First-principles data

SrCaO2 (R-3m), -1% biaxial strain in the (0001) plane
functional: HSE06 hybrid DFT
length of lattice vector a: 3.490 Å
c: 17.41 Å
density ρ: 4.331 g/cm³
mean distance to the closest neighbouring atom: 2.460 Å
smallest first-neighbour distance of strontium: 2.531 Å
maximum distance from Sr to its first-shell neighbors: 2.531 Å

MnFeSe2 (P-4m2, No. 115), +3% uniaxial strain along [001]
functional: r2SCAN+D3(BJ)
length of lattice vector a: 3.543 Å
c: 6.030 Å
density ρ: 5.896 g/cm³
mean distance to the closest neighbouring atom: 2.401 Å
smallest first-neighbour distance of manganese: 2.401 Å
maximum distance from Mn to its first-shell neighbors: 2.505 Å

CdSn2Te3 (I4/mmm)
functional: r2SCAN meta-GGA
length of lattice vector a: 4.441 Å
c: 18.76 Å
density ρ: 6.576 g/cm³
mean distance to the closest neighbouring atom: 3.084 Å

Zr2TiCo2Si3 (Cmc21), -1% biaxial strain in the (001) plane
functional: r2SCAN meta-GGA
length of lattice vector a: 3.718 Å
lattice constant b: 9.831 Å
c: 12.75 Å
density ρ: 6.162 g/cm³
mean distance to the closest neighbouring atom: 2.408 Å
smallest first-neighbour distance of silicon: 2.223 Å

Sc8Ru6CoRh (Cmmm), +3% uniaxial strain along [010]
functional: r2SCAN meta-GGA
length of lattice vector a: 6.327 Å
lattice constant b: 13.14 Å
c: 6.338 Å
density ρ: 7.111 g/cm³
mean distance to the closest neighbouring atom: 2.768 Å
smallest first-neighbour distance of ruthenium: 2.761 Å

Co4LiGaGe2 (P4/mmm, No. 123)
functional: r2SCAN meta-GGA
length of lattice vector a: 3.987 Å
c: 5.605 Å
density ρ: 8.531 g/cm³
mean distance to the closest neighbouring atom: 2.431 Å

IrNi5CuAu (Immm, No. 71)
functional: DFT (PBEsol)
length of lattice vector a: 5.105 Å
lattice constant b: 5.245 Å
c: 7.096 Å
density ρ: 13.04 g/cm³
mean distance to the closest neighbouring atom: 2.549 Å

Au3In4 (C2/m, No. 12)
functional: DFT (PBEsol)
length of lattice vector a: 7.544 Å
lattice constant b: 4.428 Å
c: 9.738 Å
density ρ: 11.09 g/cm³
mean distance to the closest neighbouring atom: 2.778 Å
lattice parameter β (conventional cell): 104.8 degrees

W2FeB2 (P4/mbm, No. 127), +1% uniaxial strain along [001]
functional: DFT (PBEsol)
length of lattice vector a: 5.690 Å
c: 3.189 Å
density ρ: 14.32 g/cm³
mean distance to the closest neighbouring atom: 2.118 Å
smallest first-neighbour distance of tungsten: 2.306 Å
maximum distance from W to its first-shell neighbors: 2.335 Å
experiment: unstrained W2FeB2 (P4/mbm): a = 5.69, c = 3.162 Å

La5V2O12 (C2/m), no spin
functional: r2SCAN meta-GGA
length of lattice vector a: 12.77 Å
lattice constant b: 5.935 Å
c: 7.785 Å
density ρ: 5.832 g/cm³
mean distance to the closest neighbouring atom: 2.137 Å

AgSn2Bi (P2_1/m, No. 11)
functional: DFT (PBEsol)
length of lattice vector a: 4.191 Å
lattice constant b: 8.621 Å
c: 5.851 Å
density ρ: 9.213 g/cm³
mean distance to the closest neighbouring atom: 2.962 Å
lattice parameter β (conventional cell): 109.1 degrees

Y8Te3 (C2/m), -1% biaxial strain in the (100) plane
functional: r2SCAN meta-GGA
length of lattice vector a: 31.47 Å
lattice constant b: 4.055 Å
c: 24.22 Å
density ρ: 5.567 g/cm³
mean distance to the closest neighbouring atom: 3.143 Å
smallest first-neighbour distance of yttrium: 3.089 Å
experiment: Y8Te3 (C2/m): a = 31.153, b = 4.07, c = 24.375 Å (296 K, Guinier X-ray powder diffraction, on the paper's own axes)

W3ZrS7Te (P3m1, No. 156), +1.6% biaxial strain in the (0001) plane
functional: r2SCAN+D3(BJ)
length of lattice vector a: 3.355 Å
c: 24.99 Å
density ρ: 6.782 g/cm³
mean distance to the closest neighbouring atom: 2.487 Å
smallest first-neighbour distance of sulfur: 2.426 Å
maximum distance from S to its first-shell neighbors: 2.526 Å

V3Te2Se4 (Cm, No. 8), +2% uniaxial strain along [010]
functional: r2SCAN+D3(BJ)
length of lattice vector a: 13.66 Å
lattice constant b: 3.465 Å
c: 8.739 Å
density ρ: 6.232 g/cm³
mean distance to the closest neighbouring atom: 2.476 Å
smallest first-neighbour distance of tellurium: 2.545 Å

V2PdAuS4 (P312), +1% uniaxial strain along [0001]
functional: r2SCAN meta-GGA
length of lattice vector a: 5.468 Å
c: 15.20 Å
density ρ: 6.752 g/cm³
mean distance to the closest neighbouring atom: 2.331 Å
smallest first-neighbour distance of vanadium: 2.330 Å
maximum distance from V to its first-shell neighbors: 2.344 Å

dibismuth tritelluride (P-3m1, No. 164), -1% biaxial strain in the (0001) plane
functional: HSE06+D3
length of lattice vector a: 4.320 Å
c: 10.86 Å
density ρ: 7.577 g/cm³
mean distance to the closest neighbouring atom: 3.073 Å
smallest first-neighbour distance of tellurium: 3.033 Å
maximum distance from Te to its first-shell neighbors: 3.234 Å
experiment: unstrained Bi2Te3 (tellurobismuthite, R-3m): density 7.642 g/cm³

copper germanium selenide (Fdd2, No. 43), at 6 GPa
functional: DFT (PBEsol)
length of lattice vector a: 7.653 Å
lattice constant b: 23.03 Å
c: 10.79 Å
density ρ: 6.101 g/cm³
mean distance to the closest neighbouring atom: 2.323 Å
smallest first-neighbour distance of selenium: 2.307 Å
experiment: Cu2GeSe3 (tetragonal) at ambient pressure: density 5.57 g/cm³ (experimental, not X-ray)

FeCoPtNi5 (Pmm2, No. 25)
functional: DFT (PBEsol)
length of lattice vector a: 3.543 Å
lattice constant b: 3.570 Å
c: 7.055 Å
density ρ: 11.23 g/cm³
mean distance to the closest neighbouring atom: 2.465 Å

hexagonal tantalum diboride
functional: r2SCAN meta-GGA
length of lattice vector a: 3.092 Å
c: 3.313 Å
density ρ: 12.26 g/cm³
mean distance to the closest neighbouring atom: 2.002 Å
smallest first-neighbour distance of tantalum: 2.435 Å
maximum distance from Ta to its first-shell neighbors: 2.435 Å
experiment: a = 3.078 Å (hexagonal), density 12.6 g/cm³ (AlB2 type, X-ray)

Co4ZnGa3 (P4/mmm, No. 123)
functional: r2SCAN meta-GGA
length of lattice vector a: 2.842 Å
c: 11.35 Å
density ρ: 9.240 g/cm³
mean distance to the closest neighbouring atom: 2.441 Å

Ni5Ge (C2/m, No. 12), -1% biaxial strain in the (100) plane
functional: r2SCAN meta-GGA
length of lattice vector a: 7.815 Å
lattice constant b: 3.524 Å
c: 4.906 Å
density ρ: 9.418 g/cm³
mean distance to the closest neighbouring atom: 2.434 Å
smallest first-neighbour distance of nickel: 2.425 Å

TiCr2S6 (C2/m, No. 12), +1.5% uniaxial strain along [010]
functional: rVV10
length of lattice vector a: 12.36 Å
lattice constant b: 3.448 Å
c: 8.051 Å
density ρ: 3.461 g/cm³
mean distance to the closest neighbouring atom: 2.373 Å
smallest first-neighbour distance of sulfur: 2.356 Å

SiO2 (P21)
functional: DFT (PBEsol)
remark: doubtful
length of lattice vector a: 5.007 Å

Mn5Co6Ge (Immm, No. 71), -1% uniaxial strain along [001]
functional: DFT (PBEsol)
length of lattice vector a: 3.977 Å
lattice constant b: 5.669 Å
c: 11.84 Å
density ρ: 8.723 g/cm³
mean distance to the closest neighbouring atom: 2.420 Å
smallest first-neighbour distance of cobalt: 2.415 Å

SnBiTe3 (R-3)
functional: rev-vdW-DF2
length of lattice vector a: 7.537 Å
c: 21.68 Å
density ρ: 6.639 g/cm³
mean distance to the closest neighbouring atom: 2.874 Å

Ga3Al5PAs7 (Pm, No. 6)
functional: HSE06 hybrid DFT
length of lattice vector a: 6.915 Å
lattice constant b: 3.997 Å
c: 13.25 Å
density ρ: 4.143 g/cm³
mean distance to the closest neighbouring atom: 2.434 Å
lattice parameter β (conventional cell): 100.1 degrees

Ag2In2GaSn3 (C222)
functional: r2SCAN meta-GGA
remark: doubtful: the k-mesh, or the interpolation on it, may be too coarse
length of lattice vector a: 6.172 Å
lattice constant b: 8.940 Å
c: 6.760 Å
mean distance to the closest neighbouring atom: 3.086 Å
smallest first-neighbour distance of gallium: 3.086 Å
maximum distance from Ga to its first-shell neighbors: 3.380 Å

Mg2AgF5 (Cmcm, No. 63), +2% biaxial strain in the (001) plane
functional: HSE06 hybrid DFT
length of lattice vector a: 3.974 Å
lattice constant b: 10.52 Å
c: 9.943 Å
density ρ: 4.018 g/cm³
mean distance to the closest neighbouring atom: 2.055 Å
smallest first-neighbour distance of silver: 2.436 Å

Cs4CrGeBr12 (R-3m, No. 166), +1.5% uniaxial strain along [0001]
functional: DFT (PBEsol)
length of lattice vector a: 7.454 Å
c: 37.22 Å
density ρ: 4.492 g/cm³
mean distance to the closest neighbouring atom: 2.754 Å
smallest first-neighbour distance of chromium: 2.455 Å
maximum distance from Cr to its first-shell neighbors: 2.455 Å

Nb3MoN4 (P-6m2, No. 187), +0.5% biaxial strain in the (0001) plane
functional: r2SCAN meta-GGA
length of lattice vector a: 2.969 Å
c: 11.09 Å
density ρ: 8.446 g/cm³
mean distance to the closest neighbouring atom: 2.196 Å
smallest first-neighbour distance of molybdenum: 2.177 Å
maximum distance from Mo to its first-shell neighbors: 2.177 Å

CsMnBr3 (P63/mmc), +2% biaxial strain in the (0001) plane
functional: DFT (PBEsol)
remark: not the ground state
length of lattice vector a: 7.695 Å
c: 6.365 Å
density ρ: 4.350 g/cm³
mean distance to the closest neighbouring atom: 2.895 Å
smallest first-neighbour distance of manganese: 2.657 Å
maximum distance from Mn to its first-shell neighbors: 2.657 Å
experiment: unstrained CsMnBr3 (CsNiCl3 type, P63/mmc): a = 7.609 Å, density 4.3 g/cm³ (298 K, pycnometry)

Ti5Co2 (C2/c)
functional: r2SCAN meta-GGA
length of lattice vector a: 13.65 Å
lattice constant b: 5.575 Å
c: 5.619 Å
density ρ: 5.556 g/cm³
mean distance to the closest neighbouring atom: 2.329 Å
lattice parameter β (conventional cell): 92.98 degrees